LaRh$_2$Zn$_3$ (#191) by PET-MAD-S 1.6 (machine-learned potential) => formation energy -0.58 eV/atom
Fe$_2$BiSbO$_8$ (#71), under uniaxial strain of +1.6% in the [100] direction by TASK => largest spin moment on one atom 4.262 μB
CaCdAsCl (R-3m) by PET-OMAD-S+D3(BJ) (machine-learned potential) => shear modulus (Hill average) 24.14 GPa, Young's modulus (Hill average) 62.07 GPa, elastic constant C11 93.97 GPa, elastic constant C12 45.08 GPa, elastic constant C13 35.80 GPa, elastic constant C33 47.35 GPa
InAl$_2$GaAs$_2$Sb$_2$ (#6), (010) biaxial strain, ε = -0.75% by r²SCAN => lattice constant a 6.928 Å, lattice constant b 4.280 Å, lattice constant c 7.291 Å, density 4.853 g/cm³, mean distance to the nearest neighbour 2.530 Å, shortest distance from As to its first shell of neighbours 2.428 Å
InGeSb (#198), cell parameters taken from AuGeSb by PBEsol => density of states within about 0.4 eV of the Fermi level 0.501 states/eV per atom
chalcopyrite LiInS2 (I-42d) by PBEsol => volume 22.4 Å³/atom; vs lab value: LiInS2 (Pna21): volume = 22.43 Å³/atom (diffraction)
chalcopyrite copper indium diselenide, under uniaxial strain of -1.6% in the [110] direction by r²SCAN (remark: without LO-TO splitting) => highest zone-center phonon frequency 214 cm-1; vs lab value: unstrained CuInSe2 (I-42d): highest zone-centre phonon = 212 cm⁻¹ (unpolarised far-infrared reflectivity)
Sc$_3$Ni$_2$Zn (#123) by PBEsol => formation energy -0.46 eV/atom
Cd3HgTe4 (R3m) by HSE06 => calculated smallest direct gap 0.918 eV; vs lab value: Cd0.75Hg0.25Te (alloy, F-43m): optical gap = 1.03 eV (film, electrodeposited, annealed at 300 C, optical absorption)
Ag$_3$NbS$_4$ (#215) by PBEsol => volume 26.1 Å³/atom
Ca2SbBr (R-3m) by mBEEF => mean electron effective mass 0.49 m_e
BiAsO4 (I41/a) by HSE06 => lowest optical phonon at the zone centre (negative if imaginary) 68.54 cm⁻¹
CaMgSi3 (Pmn21) by PBEsol => lowest optical phonon at the zone centre (negative if imaginary) -38.66 cm⁻¹
CdTl$_2$SiSe$_4$ (#121) by PBEsol => hole mass (harmonic mean over directions) 0.572 m_e, shear modulus (Hill average) 12.07 GPa, Young's modulus (Hill average) 32.04 GPa, elastic constant C11 45.50 GPa, elastic constant C12 20.93 GPa
NaAlI4 (I-4) by mBJ (remark: doubtful) => hole mass (harmonic mean over directions) 2.946 m_e
PdAl2 (Fm-3m) by rSCAN => density of states within about 0.2 eV of the Fermi level 0.368 states/eV per atom, mean Fermi velocity 11.07 10⁵ m/s
Y$_2$Fe$_2$CSi$_2$ (#12), external pressure of 4.5 GPa by r²SCAN => lowest optical phonon at the zone centre (negative if imaginary) 155.0 cm⁻¹
SiGe (#186) by GW (G0W0 from r²SCAN) => calculated smallest direct gap 1.520 eV
IrAlS (Pmn21) by r²SCAN => hole mass (harmonic mean over directions) 0.482 m_e
gold(I) sulfide (#224) by PBEsol => calculated band gap 1.94 eV
SrCa3Ge4 (Cm), -1% uniaxial strain along [100] by HSE06 => calculated band gap 0.00 eV
Sr$_2$Au (#58), (010) biaxial strain, ε = -1.2% by HSE06 (remark: without LO-TO splitting) => highest zone-center phonon frequency 127 cm-1
La$_2$PdCu (#123) by r²SCAN+SOC => density of states within about 0.2 eV of the Fermi level 0.854 states/eV per atom, mean Fermi velocity 4.401 10⁵ m/s
BaSr$_5$Mg$_2$Ag$_4$ (#139) by SevenNet-l3i5 (machine-learned potential) => volume 34.3 Å³/atom